Simulation summary

formula & space group & system & theory & result & measured \\
\hline
NbW & Pm-3m & - & SevenNet-0 (machine-learned potential) & G_Hill 39.70 GPa; Young's modulus (Voigt–Reuss–Hill average) 113.1 GPa; ΔE relative to Cmmm -10.35 meV per atom & - \\
Co5Cu & P-6m2, no. 187 & - & SevenNet-0 (machine-learned potential) & G_Hill 50.76 GPa; Young's modulus (Voigt–Reuss–Hill average) 140.6 GPa; second-order elastic constant C11 307.1 GPa; second-order elastic constant C12 193.8 GPa; second-order elastic constant C13 124.7 GPa; second-order elastic constant C33 329.0 GPa & - \\
zinc-blende InSb & F-43m & - & DFT-PBEsol & G_Hill 20.10 GPa; Young's modulus (Voigt–Reuss–Hill average) 52.11 GPa; second-order elastic constant C11 60.46 GPa; second-order elastic constant C12 33.65 GPa; second-order elastic constant C44 26.37 GPa; Poisson's ratio ν_H in the Hill approximation 0.296 & shear modulus 24.2 GPa (zincblende, isotropic polycrystal average), Young's modulus 61.9 GPa (zincblende, isotropic polycrystal average), C11 67.2 GPa (ZnS type, single crystal, adiabatic), C12 36.5 GPa (300 K), C44 31.32 GPa (zincblende, extrapolated to 0 K from 4.2 K, at 10 MHz, ultrasound), Poisson's ratio 0.298 (isotropic average of measured elastic constants) \\
Fe3Si & Pm-3n, no. 223 & - & SevenNet-l3i5 (machine-learned potential) & G_Hill 67.02 GPa; Young's modulus (Voigt–Reuss–Hill average) 179.1 GPa; second-order elastic constant C11 363.4 GPa; second-order elastic constant C12 91.53 GPa; second-order elastic constant C44 39.95 GPa; Poisson's ratio ν_H in the Hill approximation 0.336 & Fe3Si (Fm-3m): shear modulus 88 GPa (experimental value quoted from Rausch and Kayser), Young's modulus 203.07 GPa \\
BaFe2PSb & I4mm, no. 107 & - & MACE-MPA-0 (machine-learned potential) & G_Hill 43.34 GPa; Young's modulus (Voigt–Reuss–Hill average) 112.8 GPa; second-order elastic constant C11 145.2 GPa; second-order elastic constant C12 49.17 GPa; second-order elastic constant C13 83.97 GPa; second-order elastic constant C33 131.4 GPa & - \\
Y6SiC2Pb & P4/mmm, no. 123 & - & PET-OMAD-S (machine-learned potential) & G_Hill 65.20 GPa; Young's modulus (Voigt–Reuss–Hill average) 153.9 GPa; second-order elastic constant C11 189.2 GPa; second-order elastic constant C12 25.99 GPa; second-order elastic constant C13 25.35 GPa; second-order elastic constant C33 190.1 GPa & - \\
cubic GaSb & - & - & PET-MAD-S 1.6 (machine-learned potential) & G_Hill 28.52 GPa; Young's modulus (Voigt–Reuss–Hill average) 71.58 GPa; second-order elastic constant C11 74.36 GPa; second-order elastic constant C12 35.78 GPa; second-order elastic constant C44 37.08 GPa; Poisson's ratio ν_H in the Hill approximation 0.255 & shear modulus 34 GPa (polycrystal, 298 K), Young's modulus 76 GPa (sphalerite), C11 88.39 GPa (298 K, ultrasonic wave velocities), C12 40.3 GPa (at 298 K, from ultrasonic wave velocities), C44 43.2 GPa (ZnS type, single crystal, adiabatic), Poisson's ratio 0.248 (isotropic average of measured elastic constants) \\
MgCd2S3 & P3m1, no. 156 & - & DFT-PBEsol & G_Hill 17.65 GPa; Young's modulus (Voigt–Reuss–Hill average) 48.24 GPa; second-order elastic constant C11 90.42 GPa; second-order elastic constant C12 48.81 GPa; second-order elastic constant C13 42.61 GPa & - \\
W3AgS3 & P63/m & - & GFN1-xTB (tight binding) & G_Hill 28.17 GPa; Young's modulus (Voigt–Reuss–Hill average) 77.52 GPa; second-order elastic constant C11 103.5 GPa; second-order elastic constant C12 78.68 GPa; second-order elastic constant C13 62.75 GPa; second-order elastic constant C33 455.2 GPa & - \\
Sc5GaN6 & P-6m2, no. 187 & - & MACE-MPA-0+D3(BJ) (machine-learned potential) & G_Hill 76.13 GPa; Young's modulus (Voigt–Reuss–Hill average) 197.8 GPa; Poisson's ratio ν_H in the Hill approximation 0.299; v_L (polycrystal) 8.052 km s⁻¹; transverse wave speed c_T in a polycrystalline solid 4.310 km s⁻¹; elastic-constant Debye temperature T_D 613.0 K & - \\
B2 PtAl & Pm-3m & - & MEAM (force field) & G_Hill 67.94 GPa; Young's modulus (Voigt–Reuss–Hill average) 186.4 GPa; ΔE relative to P213 -202.1 meV per atom; Poisson's ratio ν_H in the Hill approximation 0.372 & - \\
In3P2As & P3m1 & - & DFT-PBEsol & G_Hill 30.38 GPa; Young's modulus (Voigt–Reuss–Hill average) 78.51 GPa; second-order elastic constant C11 110.2 GPa; second-order elastic constant C12 43.03 GPa; second-order elastic constant C13 35.64 GPa; second-order elastic constant C33 117.5 GPa & - \\
CsKCdSe2 & P-4m2, no. 115 & in the CsKMgSe2 lattice & vdW-DF-C09 & G_Hill 7.78 GPa; Young's modulus (Voigt–Reuss–Hill average) 21.51 GPa; second-order elastic constant C11 39.56 GPa; second-order elastic constant C12 23.60 GPa; second-order elastic constant C13 24.04 GPa & - \\
Al6P5As & P3m1 & - & GFN1-xTB (tight binding) & G_Hill 35.52 GPa; Young's modulus (Voigt–Reuss–Hill average) 90.92 GPa; second-order elastic constant C11 121.6 GPa; second-order elastic constant C12 50.08 GPa; second-order elastic constant C13 34.59 GPa; second-order elastic constant C33 138.1 GPa & - \\
wurtzite InN & P63mc & - & DFT-r2SCAN & G_Hill 56.65 GPa; Young's modulus (Voigt–Reuss–Hill average) 149.7 GPa; second-order elastic constant C11 223.3 GPa; second-order elastic constant C12 110.2 GPa; second-order elastic constant C13 91.03 GPa; second-order elastic constant C33 227.9 GPa & C12 104 GPa (wurtzite, 300 K); InN (P63mc): C11 225 GPa (film, grazing-incidence inelastic x-ray scattering), C13 108 GPa (film, grazing-incidence inelastic x-ray scattering), C33 265 GPa (film, grazing-incidence inelastic x-ray scattering) \\
ordered Si0.5Ge0.5 & P63/mmc, no. 194 & - & SevenNet-l3i5 (machine-learned potential) & G_Hill 22.36 GPa; Young's modulus (Voigt–Reuss–Hill average) 61.85 GPa; E − E_WZ 221.1 meV per atom; Poisson's ratio ν_H in the Hill approximation 0.383; v_L (polycrystal) 5.028 km s⁻¹; transverse wave speed c_T in a polycrystalline solid 2.192 km s⁻¹ & - \\